First-principles data

compound  space group  case  method  remark  result  measured
monoclinic TaNbO2Br4I2  Cm, monoclinic  uniaxial strain ∥ [001]: +0.8%  r2SCAN+D3(BJ)  without LO-TO splitting  highest Γ-point phonon frequency 413 1/cm  -
rhombohedral ScCoH6  R-3m, rhombohedral  -  WC  -  CBM effective mass 0.88 mₑ  -
rhombohedral Al2N  R-3m, rhombohedral  -  r2SCAN+D3(BJ)  -  lowest zone-center optical phonon frequency (negative if imaginary) 103.2 1/cm  -
tetragonal Rb2LiZrOF5  I4mm, tetragonal  -  SevenNet-l3i5 (machine-learned potential)  -  atomic volume 16.3 Å³ per atom  -
orthorhombic GaBAsSb  Pmm2, orthorhombic  -  r²SCAN  metallic, and in good metals electrons carry most of the heat; the lattice part leaves out scattering by electrons, so may be too high  lowest zone-center optical phonon frequency (negative if imaginary) 81.71 1/cm; isotropic average of the lattice thermal conductivity tensor at 300 K 39.96 W/(m K); average lattice thermal conductivity of the isotopically pure crystal at 300 K 41.47 W/(m K)  -
monoclinic Cs2RbKF4  P2/m, monoclinic  -  PBEsol+D3(BJ)  -  CBM effective mass 0.43 mₑ  -
stibnite Sb2S3  -  -  HSE06+D3(BJ)  -  theoretical Eg^dir 1.984 eV  smallest direct gap 1.72 eV (single crystal, direct, optical absorption)
tetragonal NiSi  P4/nmm, tetragonal  -  DFT-LDA  -  lowest zone-center optical phonon frequency (negative if imaginary) 192.4 1/cm  -
4H-SiC  P6_3mc, hexagonal  starting from the P63mc structure  GGA-PBEsol  without LO-TO splitting  highest Γ-point phonon frequency 906 1/cm  SiC (3C (zinc blende), F-43m): highest zone-centre phonon 797.5 cm⁻¹ (292 K, FTIR reflectance)
orthorhombic CaMgSn2O6  Imm2, orthorhombic  -  MACE-MPA-0+D3(BJ) (machine-learned potential)  -  ΔHf -2.36 eV per atom  -
layered perovskite Sr2TiO4  -  strained +0.75% in shear between [001] and [110]  GGA-PBEsol  -  lowest zone-center optical phonon frequency (negative if imaginary) 113.9 1/cm; isotropic average of the lattice thermal conductivity tensor at 300 K 5.401 W/(m K); lattice thermal conductivity perpendicular to the c axis at 300 K 5.834 W/(m K); c-axis phonon thermal conductivity κph at T = 300 K 4.536 W/(m K); average lattice thermal conductivity of the isotopically pure crystal at 300 K 5.419 W/(m K)  Sr2TiO4 (I4/mmm): thermal conductivity 2.9 W/(m K) (film, 200 nm, along c, 295 K, time-domain thermoreflectance)
half-Heusler ZrRuTe  -  uniaxial strain ∥ [111]: +0.8%  HSE  -  atomic volume 20.4 Å³ per atom  -
monoclinic I2BrF  C2/m, monoclinic  -  BEEF-vdW  -  CBM effective mass 1.84 mₑ  -
RbAgBr2  R-3m  -  r²SCAN  -  ΔHf -1.27 eV per atom  -
tetragonal HfSnO4  I4_1/a, tetragonal  -  PET-OMat-S (machine-learned potential)  -  atomic volume 11.6 Å³ per atom  -
tetragonal Na2HgSe2  I4/mmm, tetragonal  biaxial ε∥ = -0.8%, (001) plane  MN15  -  theoretical Eg 3.19 eV  -
hexagonal NiAu3  P6_3/mmc, hexagonal  -  PET-OMat-S (machine-learned potential)  -  atomic volume 16.2 Å³ per atom  -
orthorhombic Al5P2As2Sb  Imm2, orthorhombic  -  PET-OMAD-S (machine-learned potential)  -  ΔHf -0.40 eV per atom  -
orthorhombic IrPdO4  Cmmm, orthorhombic  -  r²SCAN  -  magnetic moment 0.20 μB per atom  -
rhombohedral SiZrCN  R3m, rhombohedral  -  OFR2  -  ΔHf -0.52 eV per atom  -
monoclinic Na2CdSnS3Se  Cm, monoclinic  -  r²SCAN  doubtful  orientationally averaged effective hole mass (harmonic average) 1.557 mₑ  -
MgAl2O4  R3m  -  GGA-PBEsol  -  lowest zone-center optical phonon frequency (negative if imaginary) 221.5 1/cm; isotropic average of the lattice thermal conductivity tensor at 300 K 25.25 W/(m K); lattice thermal conductivity perpendicular to the c axis at 300 K 25.11 W/(m K); c-axis phonon thermal conductivity κph at T = 300 K 25.53 W/(m K); average lattice thermal conductivity of the isotopically pure crystal at 300 K 25.47 W/(m K)  MgAl2O4 (Fd-3m): thermal conductivity 15 W/(m K) (ceramic); MgAl2O4 (spinel, Fd-3m): thermal conductivity 0.15 W/(cm K) (single crystal, 298 K), thermal conductivity 15.1 W/(m K) (ceramic)
tetragonal Au2CuIn  I4/mmm, tetragonal  -  r²SCAN  -  density 14.00 g/cm^3; avg. NN distance rNN 2.842 Å; lattice parameter a 4.226 Å; lattice parameter c 7.600 Å; Au-site bond length averaged over the 12 nearest neighbours 2.891 Å  -
orthorhombic Ca2ScO3  Immm, orthorhombic  -  MACE-MPA-0 (machine-learned potential)  -  VRH shear modulus G 67.29 GPa; Hill-averaged Young's modulus 165.9 GPa; Poisson's ratio (Voigt–Reuss–Hill average) 0.233; polycrystalline longitudinal elastic wave velocity vl 7.380 km/s; aggregate shear-wave velocity VS 4.354 km/s; Debye characteristic temperature from elastic data 603.3 K  -
tetragonal HfNb2N  P4/nmm, tetragonal  -  PET-OMat-S (machine-learned potential)  -  lowest zone-center optical phonon frequency (negative if imaginary) 67.56 1/cm  -
orthorhombic Pb2Sb2O4BrCl  Amm2, orthorhombic  -  BEEF-vdW  -  theoretical Eg^dir 2.081 eV  -
BaBi2O4  C2/m  at 3 GPa  r2SCAN+D3(BJ)  without LO-TO splitting  highest Γ-point phonon frequency 668 1/cm  -
monoclinic Be2ZnCdTe4  Pc, monoclinic  -  r²SCAN  -  atomic volume 26.8 Å³ per atom  -
trigonal Ga3Al3TeSe2S3  P31m, trigonal  biaxial ε∥ = -1%, (0001) plane  DSH+SOC  -  theoretical Eg 2.32 eV  -
hexagonal Ge3C  P6_3mc, hexagonal  -  rev-vdW-DF2  -  N(E) within ~0.2 eV of EF 0.177 states/eV per atom  -
trigonal TiHf3Mo2C3  P3m1, trigonal  -  optPBE-vdW  -  N(E) within ~0.2 eV of EF 0.975 states/eV per atom  -
tetragonal VSe2  P4_2/mnm, tetragonal  -  r²SCAN  doubtful: it relaxed to a cell whose proportions differ from the given one's by over 8%; without LO-TO splitting  highest Γ-point phonon frequency 248 1/cm  -